NiMoSi (space group Cmcm, #63) was studied in DFT (r2SCAN), where its cell volume per atom equals 12 Å^3/atom.
tetragonal cerium dicarbide was studied in DFT (PBE), where its net spin moment equals 0.0 Bohr magnetons per atom.
Within r2SCAN+rVV10, K2PoI6 (space group P42/m) is found to have a net spin moment of 0.0 Bohr magnetons per atom.
In experiments on CdBiO2I (alloy, I4/mmm), the band gap is 2.52 eV (nanostructure, optical absorption edge). Within hybrid DFT (HSE06), CdBiO₂I (space group I4mm, #107) is found to have a calculated electronic band gap of 2.5 eV.
Within PBEsol+DMFT at 600 K with a fixed double counting, paramagnetic, Fe₂YB₂ (space group I4/mmm, #139) (double counting: fixed, kelvin: 600) is found to have a DMFT spectral gap in the paramagnetic state of 0.0 eV, a correlation-induced mass enhancement calculated with DMFT of 2.0, a DMFT Sommerfeld coefficient C_el/T per formula unit of 34.0 mJ/(mol K²), a maximum single-axis long-lived local moment of the paramagnetic phase from DMFT of 0.8 μB and a largest single-axis instantaneous local moment from dynamical mean-field theory of 1.89 μB.
As measured, FeCu4BiPbS6 (Pmc21) has a density of 6.06 g/cm³ (miharaite). FeCu₄BiPbS₆ (space group Pmc2₁, #26) was studied in DFT (r2SCAN), where its D_calc equals 6.09 g/cm^3, its energy relative to competing phases equals 6 meV/atom and its cohesion energy equals 3.74 eV/atom.
AlCl₂F (space group Immm, #71) was studied in r2SCAN+rVV10, where its D_calc equals 2.71 g/cm^3, its energy relative to competing phases equals 22 meV/atom and its cohesion energy equals 4.32 eV/atom.
Ni₁₃O₁₄ (space group R3̄, #148) was studied in r2SCAN+U, where its cell volume per atom equals 9 Å^3/atom.
In the lab, PtI4 (phase not stated) shows a formation enthalpy of -72.8 kJ/mol (298 K). platinic iodide (PtI₄) (space group P3₁21, #152) was studied in r2SCAN+rVV10, where its ΔH_f equals -0.1 eV/atom.
Mg2CdP2 (space group P-3m1) was studied in DFT (r2SCAN), where its calculated electronic band gap equals 1.1 eV.
When MgC2 (P42/mnm) is measured, the formation enthalpy is 21 kcal/mol, or 0.304 eV/atom (298 K). Within DFT (r2SCAN), magnesium dicarbide (MgC₂) (space group P4₂/mnm, #136) is found to have a ΔH_f of 0.3 eV/atom.
Ag₇FeO₂ (space group R3̄m, #166) was studied in DFT (r2SCAN), where its largest atom-resolved magnetic moment equals 3.81 μB, its magnetization equals 0.00 T, its magnitude of the spin polarisation P at the Fermi energy equals 0.0 % and its ferromagnetic stabilization energy relative to the lowest competing magnetic order equals -34 meV per magnetic atom.
Within DFT (r2SCAN), NaSi2BO6 (space group C2) is found to have a clamped-ion permittivity ε_∞ computed with the r2SCAN functional of 2.38.
As measured, ZnIn2Te4 (I-4) has a band gap of 1.4 eV (indirect, photoconductivity). defect chalcopyrite zinc indium telluride was studied in r2SCANh, where its calculated electronic band gap equals 1.9 eV.
Within DFT (r2SCAN), Ga₂Ni₂Y (space group I4/mmm, #139) is found to have a bulk elastic modulus of 115 GPa.
Sn₂Hf₂Se₅S (space group Pmn2₁, #31) was studied in HSE06+D3, where its cell volume per atom equals 25 Å^3/atom.